Computed values

## SiO2 [Ibam, #72], Ga_Si center
the study of a defect (r²SCAN, along one configuration coordinate) results
defect luminescence FWHM at 300 K: 0.85 eV
total Huang-Rhys (HR) factor of the defect centre: 17.2

## WPd3 [I4/mmm, #139], pair: Pd W
a learned potential, in random cells that it relaxed and DFT didn't results
ordering energy from a machine-learning potential, with cells relaxed by the potential rather than by DFT: 17 meV/atom

## Ba3In2O6 [I4/mmm]
a calculation of effective masses (r²SCAN on HSE06's structure, without spin-orbit coupling) results
electron DOS mass: 0.41 mₑ
density of states effective mass of holes mdh: 2.27 mₑ
avg. mh*: 1.01 mₑ
minimum energy separation to the next conduction band for states near the CBM: 1.55 eV
electron effective mass in the lightest direction: 0.31 mₑ
effective electron mass mn* in the direction of largest mass: 0.87 mₑ

## AgZnGaSe3 [Cc]
r2SCAN results
mean atomic volume: 24.2 A^3/atom

## PdInSb [F-43m, #216]
r2SCAN results
computed band gap Eg: 0.00 eV

## KCo2In9 [P6/mmm, #191]
r²SCAN+rVV10 results
density: 7.17 g/cm^3
energy relative to the most stable decomposition products: -3 meV/atom
cohesive energy per atom: 3.01 eV per atom
total density of states (TDOS) at EF: 0.21 per eV per atom

## LiSr2Zn [Amm2, #38], compare: mixture
RPBE results
RPBE equilibrium volume: 36.52 A^3/atom
RPBE formation energy: -0.101 eV per atom

## MgCdSn2As4 [I-4, #82]
r2SCAN results
density: 5.00 g/cm^3
energy relative to the most stable decomposition products: 0 meV/atom
cohesive energy per atom: 2.91 eV per atom

## Pt15IrSe16 [Fmmm, #69]
r2SCAN results
density: 10.52 g/cm^3
cohesive energy per atom: 4.49 eV per atom

## Ga8BiAs7 [F-43m, #216]
r2SCAN results
mean atomic volume: 23.8 A^3/atom

## Cu3SbS3 [P212121]
HSE06 results
computed band gap Eg: 1.87 eV
expt.: Cu3SbS3 (I-43m): band gap 1.0 eV (approximate)

## Cu2CdGeTe3S [Cm], (001) surface
r2SCAN results
remark: may be polar
E_surf: 0.70 J/m²

## Sb2S3 [R-3m, #166]
HSE06+D3 results
computed band gap Eg: 0.59 eV
expt.: Sb2S3 (antimonite, Pnma): band gap 1.7 eV

## Cu3NbSe4 [I-42m, #121], elements: metals
r2SCAN results
lowest antisite pair formation energy: 2.29 eV

## Hg2SnSiP4 [I-4, #82]
r2SCAN results
density: 6.00 g/cm^3
energy relative to the most stable decomposition products: 16 meV/atom
cohesive energy per atom: 2.86 eV per atom

## HgBe2S3 [Fdd2, #43]
G0W0 with spin-orbit coupling results
computed band gap Eg: 3.60 eV

## chalcopyrite Ga2AsP [I-42d], (001) surface
r²SCAN+rVV10 results
E_surf: 1.25 J/m²

## GaSeCl [Pnnm, #58]
HSE06 results
computed direct band gap: 3.72 eV

## Zr3C2N [P-3m1], interstitial As
r2SCAN results
binding energy of a single interstitial As atom: -8.88 eV
effective volume of one added arsenic atom: 21.8 Å^3
change in total magnetization of the cell upon insertion of one As atom: 0.00 μ_B

## VRe2O9 [Cmc2_1, #36]
r²SCAN+rVV10 results
mean atomic volume: 14.8 A^3/atom
expt.: volume 15.43 Å³/atom (293 K, diffraction)

## Cs2Se2 [Immm, #71]
HSE06 with spin-orbit coupling results
computed band gap Eg: 2.22 eV

## ZrTiB2 [Amm2]
r2SCAN results
K0: 188 GPa

## Ta2Nb8C9 [C2, #5], treated as non-magnetic
r2SCAN results
mean atomic volume: 11.8 A^3/atom

## Tm5Rh4Ge10 [P4/mbm]
r2SCAN results
mean atomic volume: 18.5 A^3/atom

## (105) YSc2Mg2 surface [I4/mmm, #139]
PBEsol results
E_surf: 1.09 J/m²

## Cs2Pd3Se4 [Fmmm, #69]
r2SCAN results
formation energy: -0.87 eV per atom

## Ti3Nb2C4 [C2/m, #12]
r2SCAN results
density: 5.98 g/cm^3
energy relative to the most stable decomposition products: 5 meV/atom
cohesive energy per atom: 7.22 eV per atom
total density of states (TDOS) at EF: 0.31 per eV per atom

## Zr8C3N4 [C2/m, #12]
r2SCAN results
mean atomic volume: 13.3 A^3/atom

## CaY4O6 [Cmcm, #63]
r2SCAN results
density: 5.29 g/cm^3
energy relative to the most stable decomposition products: 156 meV/atom
cohesive energy per atom: 6.60 eV per atom
total density of states (TDOS) at EF: 0.18 per eV per atom

## PmAgGa3 [I-4m2, #119]
r²SCAN+rVV10 results
mean atomic volume: 19.3 A^3/atom

## CdZn2Te2Se [Cmc2_1, #36]
the study of doping limits (r²SCAN+rVV10, against HSE06's band edges) results
n-type Fermi-level pinning position below the conduction band edge: 0.06 eV
p-type pinning level E_pin − E_VBM: -0.47 eV
larger of the doping-limit offsets EC − E_lim(n) and E_lim(p) − EV: 0.06 eV

## BiSc6O12 [R-3, #148]
r2SCAN results
remark: the magnetic order is undecided
maximum on-site magnetic moment: 0.10 μ_B
saturation magnetic polarisation Js: 0.05 T
abs(P(EF)): 87 %
energy of the lowest non-ferromagnetic order relative to the ferromagnetic state: 2 meV per magnetic atom